Compound & Symmetry & Theory & Cell volume per atom [Å^3/atom] & experiment \\
\hline
Br$_{5}$MnNp & C2/c & r2SCAN+U & 38.8 & - \\
SrLaGa3 & Cmcm & r²SCAN & 26.7 & - \\
SSe$_{2}$SiY$_{4}$ & P2/m & r²SCAN & 23.7 & - \\
AgBa$_{2}$Se$_{3}$ & Cmcm & r2SCAN+rVV10 & 30.9 & - \\
Ba4InSi & P-1 & r²SCAN & 43.1 & - \\
LaO$_{6}$SrTi$_{2}$ & Pc & r2SCAN+U & 12.2 & - \\
La2AgInSe5 & Cmc21 & r2SCAN+rVV10 & 25.2 & - \\
BaGe & I4$_{1}$/amd & r²SCAN & 33.6 & BaGe (Cmcm): volume 32.45 Å³/atom (diffraction) \\